* Ca2BiNbO6 in I4/m: r2SCAN meta-GGA average volume per atom 14.1 Å³ per atom
* Ti-Ni-Al compound TiNiAl₂ in Fm3̄m, no. 225: r2SCAN meta-GGA electronic DOS in a window of about ±0.2 eV centered on the Fermi energy 0.637 states/eV per atom, Fermi velocity averaged over the Fermi surface 3.202 10⁵ m/s, spin polarization ratio near the Fermi energy 47.94 %, largest atomic spin magnetic moment 1.187 μB
* titanium tantalum niobium nitride (TiTaNbN₃) in Imm2, no. 44, +1% uniaxial strain along [010], other dimensions held: r2SCAN meta-GGA average nearest-neighbor distance 2.144 Å, d_min(Ti–first shell) 2.079 Å, distance from titanium to the furthest atom in its first coordination sphere 2.201 Å
* Fe-Co-Pt-Ni compound Fe₃CoPtNi in P3m1, no. 156, -0.75% biaxial strain in the (0001) plane: DFT (PBEsol) electronic DOS in a window of about ±0.2 eV centered on the Fermi energy 1.000 states/eV per atom, spin polarization ratio near the Fermi energy -10.31 %, largest atomic spin magnetic moment 2.538 μB
* InAl2P2As in P3m1: LAK average volume per atom 23.6 Å³ per atom
* In2Sc3N5 in Immm: DFT (PBEsol) (remark: doubtful) conduction-band effective mass 0.46 m_e
* rhombohedral LaGaO3 in R-3c, -0.75% uniaxial strain along [0001]: DFT (PBE) (remark: doubtful) harmonic mean of the directional hole effective masses 1.336 m_e
* yttrium scandium gallium nitride (YSc₃GaN₅) in Cm, no. 8, on the lattice of YSc3InN5: DFT (PBE) conduction-band effective mass 0.33 m_e
* hafnium zirconium silicide (HfZrSi₄) in Amm2, no. 38, on the lattice of HfTiSi4: DFT (PBEsol) electronic DOS in a window of about ±0.2 eV centered on the Fermi energy 0.194 states/eV per atom
* fcc gold: r2SCAN meta-GGA electronic DOS in a window of about ±0.2 eV centered on the Fermi energy 0.269 states/eV per atom, Fermi velocity averaged over the Fermi surface 14.30 10⁵ m/s, G_VRH 18.34 GPa, Young's modulus (Voigt–Reuss–Hill average) 52.91 GPa, Poisson's ratio ν_H in the Hill approximation 0.443, aggregate compressional wave velocity V_P 3.095 km/s; vs experiment: shear modulus 28 GPa (fcc, 293 K), Young's modulus 78 GPa (fcc), Poisson's ratio 0.42, longitudinal speed of sound 3.24 km/s (polycrystal, 295 K)
* Ga3Al in I4/mmm, at 4 GPa: DFT-LDA electronic DOS in a window of about ±0.2 eV centered on the Fermi energy 0.384 states/eV per atom, Fermi velocity averaged over the Fermi surface 14.79 10⁵ m/s
* titanium(IV) oxide in P4₂/nmc, no. 137, on the lattice of ZrO2: DFT (PBEsol) (remark: without LO-TO splitting) highest phonon wavenumber at q = 0 (without LO–TO splitting) 562 cm⁻¹; vs experiment: unstrained TiO2 (rutile, P42/mnm): highest zone-centre phonon 826 cm⁻¹ (Raman-active B2g mode)